Calculated properties

Crystal & Symmetry & Theory & Result & expt. \\
\hline
hexagonal K$_{2}$GeF$_{6}$ & P6$_{3}$mc, #186 & hybrid DFT (HSE06) & theoretical minimum direct band gap 8.79 eV & - \\
ZnInGaTe$_{4}$ & I-4, #82 & hybrid DFT (HSE06) & theoretical minimum direct band gap 1.44 eV & - \\
chalcopyrite AgGaS2 & I-42d & hybrid DFT (HSE06) & theoretical minimum direct band gap 2.23 eV; crystallographic density D$_{x}$ 4.61 g/cm3; energy relative to the most stable decomposition products -90 meV/atom & band gap = 2.7 eV (77 K, photoluminescence excitation), density = 4.72 g/cm³ (chalcopyrite, X-ray) \\
Pt2SeBr2 & I-4m2 & hybrid DFT (HSE06) & theoretical minimum direct band gap 2.28 eV & - \\
CaIrO3-type Al$_{2}$O$_{3}$ & - & hybrid DFT (HSE06) & theoretical minimum direct band gap 6.55 eV & Al2O3 (α, R-3c): band gap = 8.8 eV (300 K) \\
NaMgF$_{3}$ & P4/mbm, #127 & hybrid DFT (HSE06) & theoretical minimum direct band gap 8.98 eV & - \\